[DFT-LDA] tetragonal Sc₃Pd₂Ni (P4/mmm, No. 123), uniaxially strained by -3% along [110]: density of states within about 0.2 eV of the Fermi level = 0.646 states/eV per atom, uniaxial stress, positive in tension = -3.888 GPa
[r2SCAN meta-GGA] cubic nickel disilicide (NiSi₂) (Fm3̄m, No. 225), (110) plane strained biaxially by -1.5%: density of states within about 0.2 eV of the Fermi level = 0.270 states/eV per atom, mean Fermi velocity = 6.455 10⁵ m/s, Drude plasma energy (mean over directions) = 5.364 eV, resistivity times mean free path, ρλ (mean over directions) = 13.62 10⁻¹⁶ Ω m², energy relative to the unstrained cell = 5.652 meV/atom, mean in-plane stress, positive in tension = -4.585 GPa [measured: unstrained NiSi2 (Fm-3m): plasma energy 4.6 eV (Drude fit to optical constants)]
[N12] tetragonal HfZrIn (I4mm, No. 107): density of states within about 0.2 eV of the Fermi level = 0.979 states/eV per atom, mean Fermi velocity = 3.652 10⁵ m/s
[PBEsol+U] tetragonal Pb₂BiNbO₆ (P4/mmm, No. 123): density of states within about 0.2 eV of the Fermi level = 0.213 states/eV per atom
[DFT (PBEsol)] Hf3MnO (Pm-3m): density of states within about 0.2 eV of the Fermi level = 0.622 states/eV per atom, spin polarisation near the Fermi level = -14.47 %, shear modulus (Hill average) = 84.46 GPa, Young's modulus (Hill average) = 214.4 GPa, elastic constant C11 = 287.0 GPa, elastic constant C12 = 88.52 GPa
[HSE06 hybrid DFT] monoclinic ruthenium sesquioxide (Ru₂O₃) (C2/c, No. 15): density of states within about 0.2 eV of the Fermi level = 0.269 states/eV per atom
[AM05] VMnFeSn (F-43m): density of states within about 0.2 eV of the Fermi level = 0.279 states/eV per atom, mean Fermi velocity = 2.161 10⁵ m/s
[rev-vdW-DF2] orthorhombic Nb₂CN (Pmma, No. 51): density of states within about 0.2 eV of the Fermi level = 0.487 states/eV per atom
[vdW-DF-cx] orthorhombic PtRh (Pmmn, No. 59): density of states within about 0.2 eV of the Fermi level = 1.692 states/eV per atom, mean Fermi velocity = 3.312 10⁵ m/s
[HISS] cubic trimanganese silicide (Mn₃Si) (Pm3̄m, No. 221), using the Mn₃Ge cell parameters: density of states within about 0.2 eV of the Fermi level = 0.439 states/eV per atom, spin polarisation near the Fermi level = -47.61 %, largest spin moment on one atom = 4.540 μB [measured: unstrained Mn3Si (Fm-3m): ordered moment 1.72 μB (single crystal, for Mn, single-crystal neutron diffraction)]
[HISS] RuPtCuAl (F-43m): density of states within about 0.2 eV of the Fermi level = 0.448 states/eV per atom, mean Fermi velocity = 7.699 10⁵ m/s, shear modulus (Hill average) = 111.5 GPa, Young's modulus (Hill average) = 287.1 GPa, elastic constant C11 = 333.8 GPa, elastic constant C12 = 170.9 GPa
[OFR2] Rh2PtInB (P4/mmm) (remark: doubtful: the average over energy may be far from the value at the Fermi level itself, and can even change the other way): density of states within about 0.2 eV of the Fermi level = 0.176 states/eV per atom